Crystal & Symmetry & Case & Functional & Remark & Theoretical E$_{gap}$ [eV] & experimental value \\
\hline
AlLiAs$_{2}$O$_{7}$ & C2, No. 5 & - & rSCAN & - & 3.74 & - \\
Bi$_{2}$PbTe$_{4}$ & I$\bar{4}$m2, No. 119 & under 1.5 GPa pressure & PBEsol+SOC & - & 0.00 & Bi2PbTe4 (phase not stated) at ambient pressure: band gap = 0.2 eV (approximate) \\
Al$_{2}$NiLi & Fm$\bar{3}$m, No. 225 & keeping the LiIrAl$_{2}$ lattice & DFT (PBEsol) & - & 0.00 & - \\
GeSe & - & two-dimensional structure & HSEsol & - & 2.98 & - \\
SrTiO3 & R3m & +1.5% biaxial strain in the (11-20) plane & GW (G0W0@PBE) & doubtful: the cells may differ in a second way, such as a distortion that only some of them made, so their differences needn't come from the stated change & 3.84 & unstrained SrTiO3 (Pm-3m): band gap = 3.1 eV (powder, diffuse reflectance) \\
SnO & - & sheet, +1.5% uniaxial strain in its plane, at right angles to a shortest lattice vector & DFT (PBE) & - & 2.99 & - \\
WTiO$_{5}$ & C2, No. 5 & - & HSE06 hybrid DFT & - & 3.44 & - \\
ScSbSeSTe & - & two-dimensional structure, biaxial in-plane strain ε = +2% & DFT (PBE) & - & 1.40 & - \\
ordered CdSe$_{0.25}$S$_{0.25}$Te$_{0.5}$ & #6 & - & DFT-LDA & - & 0.00 & - \\
orthorhombic perovskite FeTiO$_{3}$ & - & -1% equibiaxial strain in (100) & DFT (PBEsol) & not the ground state & 0.00 & - \\
ordered In$_{0.5}$Al$_{0.5}$N & Cm, No. 8 & +1.6% equibiaxial strain in (001) & DFT (PBE) & - & 1.26 & In0.5Al0.5N (alloy, wurtzite, P63mc): optical gap = 2.56 eV (film, sputtered on sapphire, degenerate n-type 10^20-10^21 cm-3, Burstein-Moss shifted) \\
ZnCdSSe & Pmm2, No. 25 & keeping the PbZnSSe lattice & HSEsol & - & 1.05 & Cd0.5Zn0.5S0.5Se0.5 (wurtzite, P63mc): band gap = 2.45 eV (film, 300 K, optical transmission) \\
GaAlO3 & Cm & +1.6% biaxial strain in the (001) plane & DFT (PBE) & - & 2.83 & GaAlO3 (alloy, R-3c): band gap = 6.45 eV (film, XPS energy-loss onset) \\
ordered Cd$_{0.5}$Hg$_{0.5}$Te & P3m1, No. 156 & -2% equibiaxial strain in (0001) & HSE06 hybrid DFT & - & 0.42 & - \\
WTiO4 & Cmmm & +2% biaxial strain in the (010) plane, other dimensions held & DFT (PBEsol) & - & 0.00 & - \\
BiSbO4 & Cmmm & at 12 GPa & HSE06@PBE & - & 1.85 & - \\
Ir$_{2}$WTa & P4/mmm, No. 123 & - & optB88-vdW & - & 0.00 & - \\
RuSbAs & Pmn2$_{1}$, No. 31 & -1% equibiaxial strain in (010) & mBJ & - & 0.31 & - \\
BaLiP & P$\bar{6}$2m, No. 189 & +1.6% equibiaxial strain in (0001) & HSE06 hybrid DFT & - & 1.37 & - \\
Sn3SiGe4 & R3 & +1% biaxial strain in the (0001) plane & r2SCAN meta-GGA & - & 0.00 & - \\
BiCrSrCaSe$_{6}$ & F$\bar{4}$3m, No. 216 & - & DFT (PBE) & - & 0.00 & - \\
GaN & - & two-dimensional structure & rSCAN & - & 2.49 & - \\
Ru$_{2}$NbTi & P4/mmm, No. 123 & uniaxial strain ε = -0.75% along [110] & DFT (PBEsol) & - & 0.00 & - \\
MgCdSSe & P3m1, No. 156 & uniaxial strain ε = +0.5% along [1$\bar{1}$00] & r2SCAN meta-GGA & - & 1.68 & - \\
AlInCu$_{2}$O$_{4}$ & P2/m, No. 10 & -2.4% equibiaxial strain in (001), other strain components zero & HSE06 hybrid DFT & - & 2.53 & - \\
MnS & I-4m2 & - & HSE06 hybrid DFT & - & 3.43 & - \\
Heusler SnMnNi$_{2}$ & Fm$\bar{3}$m, No. 225 & -2.25% equibiaxial strain in (111) & revTPSS & - & 0.00 & - \\
ordered In$_{0.75}$Al$_{0.25}$N & Pmm2, No. 25 & - & DFT (PBE) & - & 0.20 & - \\
TiIrPd2Si4 & Pm & -1% biaxial strain in the (001) plane & r2SCAN meta-GGA & - & 0.00 & - \\
α-alane (AlH$_{3}$) & - & - & GW (G0W0@PBE) & - & 4.20 & optical gap = 3.72 eV (powder, UV-vis diffuse reflectance absorption edge) \\
RuScAl$_2$O$_6$ & R3, #146 & - & revPBE & - & 0.00 & - \\
trigonal GeSb$_{4}$Te$_{7}$ & - & - & PBE0@PBE & doubtful: the step to a band edge, which was taken from another method's bands, may not hold here & 0.74 & GeSb4Te7 (amorphous): optical gap = 0.5 eV (film, optical transmission) \\